Simulation summary

Task: estimate the r²SCAN+rVV10 result for I1 Li1 [P6₃/mmc, no. 194].
Answer: volume 26.4 Å³ per atom
In experiments on I1 Li1 (Fm-3m), the volume is 27.00 Å³/atom (diffraction).

Task: estimate the r2SCAN meta-GGA result for Sc2RhPd [Fm-3m].
Answer: formation energy -0.97 eV per atom

Task: estimate the HSE06 hybrid DFT result for Ba1 F1 Hg1 Sb1 [P4/nmm, no. 129].
Answer: calculated band gap 0.00 eV

Q: What does r2SCAN meta-GGA give for La1 Pt1 Zn2 [Cmcm, no. 63]?
A: The unscreened plasma energy of free electrons is 3.93 eV, the least unscreened plasma energy over polarisations is 3.04 eV, the lowest plasmon is 12.88 eV, the sunlight absorbed by an opaque piece is 42 %, the daylight through a 10 nm film is 22 % and the width of hyperbolic range is 0.00 eV.

Q: What does r2SCAN meta-GGA give for Cr8 Hf1 Ta3 [P3m1, no. 156]?
A: The electrons per atom (filled shells, Hf 5d) is 3.1, the band centre from the Fermi level (filled shells, Hf 5d) is -2.22 eV, the electrons per atom (filled shells, Ta 5d) is 3.9, the band centre from the Fermi level (filled shells, Ta 5d) is -2.35 eV, the electrons per atom (filled shells, Cr 3d) is 5.2 and the band centre from the Fermi level (filled shells, Cr 3d) is -2.02 eV.

Task: estimate the r2SCAN meta-GGA result for Y2Sc4Ni3C3 [C2/c].
Answer: plasma frequency 1.77 eV, rms Fermi velocity 3.39 ×10⁵ m/s, resistivity times mean free path 56.5 ×10⁻¹⁶ Ω m², lowest plasma frequency 1.19 eV, highest plasma frequency 2.03 eV and resistivity times mean free path along best axis 43.2 ×10⁻¹⁶ Ω m²

Task: estimate the r2SCAN meta-GGA result for B2 Ge1 O8 Sm2 [Pbcn, no. 60].
Answer: nearest neighbours (B–O) 1.44 Å, nearest neighbours (Ge–O) 1.72 Å and nearest neighbours (Sm–O) 2.30 Å

Task: estimate the r²SCAN+U result for Co3 Ni1 O8 Pb1 [C2/m, no. 12].
Answer: electron mass (at 6° from c) 0.62 m_e, electron mass (at 6° from the normal to the bc plane) 0.70 m_e and electron mass (along b) 0.78 m_e

Q: What does r2SCAN meta-GGA give for Al1 Sn1 Ti4 [C2/m, no. 12]?
A: The mean interband ε2 from 800 to 2500 nm is 32.

Q: What does r²SCAN+rVV10 give for Au1 Ge1 Te1 [P2₁/c, no. 14]?
A: The volume is 24.8 Å³ per atom.

Q: What does r²SCAN+rVV10 give for Rb2MgNpS4 [P2/m]?
A: The largest spin moment within a sphere is 2.92 μB.

Task: estimate the HSE06 hybrid DFT result for Ag1 Bi1 Se3 Sr1 [P2₁/m, no. 11].
Answer: calculated band gap 1.59 eV